| crystal | space group | system | method | remark | calculated band gap [eV] | measured |
|---|---|---|---|---|---|---|
| B1 cesium chloride | - | - | GGA-PBE | - | 5.04 | CsCl (CsCl type, Pm-3m): band gap 8.3 eV (mostly low-temperature values) |
| NbW | Cmmm | (010) surface, 6.8 Å film | r2SCAN+SOC | - | 0.00 | - |
| CrTi3CN3 | Cm | (010) face, 4.5 Å film | r2SCAN meta-GGA | - | 0.00 | - |
| alpha-stannous oxide | - | ultrathin sheet, 3 layers | DFT-LDA | - | 0.50 | SnO (P4/nmm): optical gap 4.2 eV (nanostructure, 1 layer, electron energy-loss onset) |
| fcc Ca | Fm-3m | (110) surface, 9.6 Å film | PBE+D3(BJ) | - | 0.00 | bulk Ca (fcc, Fm-3m): band gap 0 eV (a metal, no gap) |
| CdGeZn2Sn2O8 | C2/m | - | optB88-vdW | doubtful: the gap is so narrow that the bands may be crossed or inverted | 0.08 | - |
| MgO | Fm-3m | (001) surface, 12.8 Å film | PBE+D4 | - | 3.72 | bulk MgO (rock salt, Fm-3m): band gap 7.7 eV |
| titanium monophosphide | P6_3/mmc | (11-20) face, 6.9 Å film | GGA-PBEsol | - | 0.00 | - |
| Ta2HfO6 | I4/mmm | (100) face, 5.3 Å film | GGA-PBEsol | - | 0.00 | - |
| Sn4CdZnO6 | Cm | - | GGA-PBE | - | 1.00 | - |
| SrCaTi2O6 | Fm-3m | - | GW (G0W0 from PBE) | - | 3.41 | - |
| FeTeS | P2_1/c | - | DFT-LDA | - | 0.00 | - |
| GaInN2 | - | (010) slab, about 12 Å thick (on the ordered crystal's own axes), with Y for the outermost In | HSE06@PBE | - | 1.66 | - |
| SnSi2Ge3 | Pmn2_1 | (100) face, 4.1 Å film, hydrogen-capped | rev-vdW-DF2 | - | 1.95 | - |
| HfSSe | P2/m | ultrathin sheet, 1 layer | GLLB-SC | - | 1.54 | - |
| copper indium telluride | I-42d | (110) face, 4.3 Å film | HSE06 hybrid DFT | - | 1.75 | bulk CuInTe2 (I-42d): band gap 1.06 eV |